Simulation summary

Crystal	Symmetry	System	Method	Remark	Result	experiment
intermetallic TiTaAl₆	C2/m	-	PET-OMat-S (machine-learned potential)	-	Voigt–Reuss–Hill shear modulus 83.35 GPa; VRH Young's modulus 202.3 GPa; Poisson's ratio (Voigt–Reuss–Hill average) 0.214; longitudinal sound speed in the polycrystalline material 6.703 km/s; polycrystalline transverse sound velocity 4.044 km/s; Debye temperature derived from elastic moduli 529.3 K	-
intermetallic AgInCuSn	Pm	-	PBEsol	-	calculated bandgap energy 0.00 eV	-
bismuth aluminum oxide (BiAl₃O₆)	R3	-	MACE-MPA-0 (machine-learned potential)	-	elastic stiffness constant C44 70.42 GPa; Poisson's ratio (Voigt–Reuss–Hill average) 0.290; longitudinal sound speed in the polycrystalline material 6.740 km/s; polycrystalline transverse sound velocity 3.667 km/s; Debye temperature derived from elastic moduli 559.5 K	-
Tl₃SbS₃	R3m	+2.25% uniaxial strain along [11-20], other dimensions held	HSE06@PBE	-	calculated bandgap energy 1.80 eV	unstrained Tl3SbS3 (R3m): band gap = 1.48 eV (direct)
CsCl-type CoFe	-	-	revTPSS	-	V/N 11.1 A^3/atom	volume = 11.66 Å³/atom (diffraction)
B1 cadmium sulphide	-	-	PBEsol	-	V/N 19.7 A^3/atom	CdS (F-43m): volume = 24.81 Å³/atom (diffraction)
Ga₇PAs₆	R3m	-1.2% biaxial strain in the (0001) plane	PBE	-	V/N 22.9 A^3/atom	-
titanium niobium silicide (TiNbSi₂)	Immm	-	PBEsol	-	min. optical phonon freq. at Γ (imag. as negative) 71.45 cm⁻¹	-
Pb₃HgS₂Te₂	P4/mmm	-	WC	-	calculated bandgap energy 0.00 eV	-
sodium beryllium cobalt fluoride (NaBe₃CoF₉)	Cc	-	r2SCAN	-	total magnetic moment per atom 0.21 Bohr magnetons per atom	-
Al4PAs3	Amm2	+1.8% shear strain between [001] and [010]	MACE-MPA-0 (machine-learned potential)	-	energy relative to the unstrained structure 1.157 meV per atom; shear stress 0.908 GPa	-
lithium bismuth gallium oxide (Li₂BiGaO₄)	P-3m1	-	mBJ	doubtful	hole eff. mass (directional harmonic avg.) 4.535 m_e	-
trizinc diantimonide	Pn-3m	at 4 GPa	PBEsol	-	calculated bandgap energy 0.00 eV	-
cubic germanium monotelluride	Fm-3m	+3% biaxial strain in the (001) plane, other dimensions held	MACE-MPA-0 (machine-learned potential)	-	energy relative to the unstrained structure 20.04 meV per atom; ⟨σ_∥⟩ (tension positive) 3.660 GPa	-
GeZr₂TiO₈	P-4m2	-	PBEsol	-	calculated direct gap E_g,dir 1.110 eV	-
Ga₄P₂AsSb	Cm	-	mBJ	-	hole eff. mass (directional harmonic avg.) 0.205 m_e	-
hafnium zirconium niobium nitride (HfZr₂Nb₂N₅)	R3m	-1% uniaxial strain along [0001]	MACE-MPA-0 (machine-learned potential)	-	energy relative to the unstrained structure 0.829 meV per atom; σ_uniaxial (tensile > 0) -2.252 GPa	-
Ga5AlAs6	P3m1	-	LDA	-	hole eff. mass (directional harmonic avg.) 0.095 m_e	-
In₄PAsSb₂	R3m	-	r2SCAN	doubtful: it includes the strain energy of another functional's geometry	heat of formation -0.27 eV/atom	-
Sb₂Se₂Te	R3m	-	PBE+D3(BJ)	-	heat of formation -0.23 eV/atom	-
strontium titanium hafnium oxide (Sr₂TiHfO₆)	I4/m	-	PBEsol	-	V/N 12.6 A^3/atom	-
intermetallic TiIrCo₂	P4/mmm	-	MACE-MPA-0 (machine-learned potential)	-	heat of formation -0.42 eV/atom	-
GST-225	Cm	-2% biaxial strain in the (001) plane	MACE-MPA-0 (machine-learned potential)	-	V/N 31.7 A^3/atom	-
Ba₃B₂P₄	P2₁2₁2₁	-	PBEsol	-	calculated direct gap E_g,dir 1.544 eV	-